{"formula": "intermetallic MgPdGa", "sg": "Pnma", "xc": "r2SCAN meta-GGA", "lattice constant a [Å]": 5.848, "lattice constant b [Å]": 4.177, "lattice constant c [Å]": 8.079, "density [g/cm³]": 6.746, "mean distance to the nearest neighbour [Å]": 2.598, "shortest distance between two atoms [Å]": 2.525}
{"formula": "ordered inverse spinel Mg2TiO4", "lab value": "a = 5.975, c = 8.414 Å (powder diffraction)", "xc": "r2SCAN meta-GGA", "lattice constant a [Å]": 5.974, "lattice constant c [Å]": 8.392}
{"formula": "VPd3", "sg": "Pm-3m", "case": "Zr substituting for V, 1 in 8", "xc": "DFT (PBEsol)", "remark": "not the ground state", "lattice constant a [Å]": 3.855, "mean distance from the doped site to its 12 nearest neighbours [Å]": 2.768, "change in volume per atom [%]": 1.423}
{"formula": "WCo8", "sg": "I4/mmm", "xc": "r2SCAN meta-GGA", "lattice constant a [Å]": 7.554, "lattice constant c [Å]": 3.559}